First-principles data

Zr2MoTc [Fm-3m] by r²SCAN+rVV10 -> formation energy -0.1 eV/atom
Al6LaSmTh [P6mm] by r²SCAN -> formation energy -0.5 eV/atom
Ba2CaPd2 [P4/mbm] by r²SCAN -> formation energy -0.5 eV/atom
scheelite strontium tungsten oxide [I41/a] by r²SCAN -> formation energy -2.9 eV/atom; vs lab value: formation enthalpy = -1639 kJ/mol (298 K, Barin's thermochemical tables)
DyGa6Sc [Fm-3m] by BEEF-vdW -> formation energy -0.5 eV/atom
antiperovskite Ca3OPb [Pm-3m] by r²SCAN -> formation energy -1.8 eV/atom
Ce2N2Po [C2/m] by r²SCAN+rVV10 -> formation energy -1.7 eV/atom
Be3CdSe4 [I-42m] by r²SCAN+rVV10 -> formation energy -0.8 eV/atom
Ba3CaPo2S3 [P63/mcm] by r²SCAN -> formation energy -2.0 eV/atom
rhombohedral lanthanum tungsten nitride by r²SCAN -> formation energy -1.2 eV/atom
CuSbYb [P63/mmc] by r²SCAN -> formation energy -0.8 eV/atom
Cs2PtH4 [P42/mnm] by r²SCAN+rVV10 -> formation energy -0.5 eV/atom